VRuPtAu [Pmmm] | PET-OMat-S (machine-learned potential) | V/N: 15.0 A^3/atom
Au$_{2}$AgZn [P4/mmm], at 9 GPa | HISS | V/N: 15.6 A^3/atom
Ca$_{2}$Au$_{2}$PSb [P3m1], at 1 GPa | HSEsol+SOC | V/N: 22.1 A^3/atom
CaCr$_{2}$As$_{2}$ [P$\bar{3}$m1] | HSE06 hybrid DFT (remark: not the ground state) | V/N: 21.8 A^3/atom
Ta2V [P4/nmm] | DFT (PBEsol) | V/N: 16.2 A^3/atom
LuNbSe$_{4}$ [C2/c] | HSE06 hybrid DFT | V/N: 24.1 A^3/atom
CuSiSbS [R3m] | DFT (PBEsol) | V/N: 21.2 A^3/atom
cubic calcium ferrate(IV) | WC | V/N: 10.4 A^3/atom
CdSiN$_{2}$ [I$\bar{4}$2d] | PBEsol+D3(BJ) | V/N: 11.5 A^3/atom
ordered Zr$_{0.25}$Ti$_{0.75}$Si [Cm] | r2SCAN+D3(BJ) | V/N: 15.3 A^3/atom
SnSeTe [P3m1] | rVV10 | V/N: 29.3 A^3/atom
Ba$_{2}$HfZrO$_{6}$ [P4/mmm], -2.4% (001) biaxial strain | PET-OMat-S (machine-learned potential) | V/N: 14.5 A^3/atom
CaMgScIn [F$\bar{4}$3m] | optB88-vdW | V/N: 25.2 A^3/atom
TiHfTaGe6 [P2], at 3 GPa | DFT (PBEsol) | V/N: 15.8 A^3/atom
HgZnSeTe [P3m1] | PET-OMat-S (machine-learned potential) | V/N: 30.1 A^3/atom
alpha-tantalum hemicarbide | HSEsol | V/N: 13.5 A^3/atom [experimental value: volume = 13.77 Å³/atom (293 K, diffraction)]
Ca$_{2}$MgNP [P4/mmm] | r2SCAN meta-GGA | V/N: 18.6 A^3/atom
Sc$_{3}$Au$_{2}$Zn [P4/mmm] | r2SCAN meta-GGA | V/N: 19.0 A^3/atom
Si$_{2}$CGe [P$\bar{4}$m2], at 2.5 GPa | DFT (PBEsol) | V/N: 14.6 A^3/atom
YSc$_{2}$InN$_{4}$ [Pmmm] | DFT-LDA | V/N: 12.1 A^3/atom
ScO2 [C2/m] | HSE06 hybrid DFT | V/N: 10.5 A^3/atom
SnPtGe [F$\bar{4}$3m] | DFT (PBEsol) | V/N: 20.3 A^3/atom
AgHg$_{2}$AlTe$_{4}$ [I$\bar{4}$2m], at 1.5 GPa | OFR2 | V/N: 31.3 A^3/atom
GaBAl$_{4}$N$_{6}$ [Cm] | vdW-DF3-opt2 | V/N: 9.9 A^3/atom